With hybrid DFT (HSE06), we obtain for the (1 1 0) surface plane of tetragonal Ni₂CuAl₃ (space group P4/mmm, tetragonal) (4.1 Å thick film) a computed E_gap of 0.00 eV.
Calculations on tetragonal VN (space group I4₁md, tetragonal) with HISS yield a computed E_gap of 0.57 eV. In the lab, VN (NaCl type, Fm-3m) shows a band gap of 0 eV (a metal, no gap).
Calculations on orthorhombic LaTiO3 (space group Pnma) with HISS yield a computed E_gap of 0.00 eV. As measured, it has a band gap of 0.2 eV (300 K, optical conductivity).
Calculations on the (0 1 0) surface plane of orthorhombic MnB₄ (space group Pnnm, orthorhombic) (10.7 Å thick film) with hybrid DFT (HSE06) yield a computed E_gap of 0.00 eV.
Calculations on a (11-20) film of BaAuGe (about 9 Å thick (on the ordered crystal's own axes)) with hybrid DFT (HSE06) yield a computed E_gap of 0.00 eV.
With hybrid DFT (HSE06), we obtain for orthorhombic Fr₂MgSeS (space group Ima2, orthorhombic) a computed E_gap of 2.90 eV.
Calculations on the (1 1 0) surface plane of cubic Rh₂NiGe (space group Fm-3m, cubic) (8.3 Å thick film) with HISS yield a computed E_gap of 0.00 eV.
Calculations on monoclinic Ag₂SeS₃ (space group Cc, monoclinic) with DD-r2SCANH yield a computed E_gap of 2.61 eV.